Calculated properties

Compound & Space group & System & lab value & Method & Remark & Result \\
\hline
PbSnSSe & Amm2, No. 38 & +0.8% uniaxial strain along [100] & - & rev-vdW-DF2 & - & lattice constant a 4.324 Å; lattice constant b 4.193 Å; lattice constant c 11.73 Å; density 6.824 g/cm³; mean distance to the nearest neighbour 2.725 Å; shortest distance from Se to its first shell of neighbours 2.697 Å \\
In2AlAsSb2 & Imm2, No. 44 & -1.5% biaxial strain in the (001) plane & - & GGA-PBE & - & lowest optical phonon at the zone centre (negative if imaginary) 36.81 cm⁻¹ \\
BiSbO3 & R-3, No. 148 & - & - & MACE-MPA-0 (machine-learned potential) & - & volume 17.0 Å³ per atom \\
B20 CoSi & - & - & highest zone-centre phonon 420 cm⁻¹ (single crystal, infrared reflectivity) & RPBE & without LO-TO splitting & highest zone-center phonon frequency 420 cm⁻¹ \\
BiSb3Se2Te4 & R3m, No. 160 & - & - & PET-OMat-S+D3(BJ) (machine-learned potential) & - & bulk modulus 29 GPa \\
Sc2CaHfO6 & R-3, No. 148 & at 3 GPa & - & r²SCAN & - & volume 13.0 Å³ per atom \\
WPtS2Se2 & C2/m, No. 12 & - & - & rVV10 & - & density 7.798 g/cm³; mean distance to the nearest neighbour 2.478 Å; lattice constant a 12.54 Å; lattice constant b 3.549 Å; lattice constant c 6.438 Å; β of the conventional cell 116.7 ° \\
MnZnOTe & P3m1, No. 156 & -1% biaxial strain in the (0001) plane & - & GGA-PBE & - & volume 20.5 Å³ per atom \\
Mo2Fe & Fmmm, No. 69 & +2% uniaxial strain along [001] & - & vdW-DF-C09 & - & net magnetic moment 0.71 μB per atom \\
ilmenite-type KSbO3 & - & +6.75% shear strain between [0001] and [11-20] & - & DFT-LDA & - & mean electron effective mass 0.43 electron masses \\
TiYSc2O6 & R32, No. 155 & - & - & HSE & - & net magnetic moment 0.10 μB per atom \\
Si2CGe & P3m1, No. 156 & +2% biaxial strain in the (10-10) plane & - & GGA-PBE & - & volume 15.9 Å³ per atom \\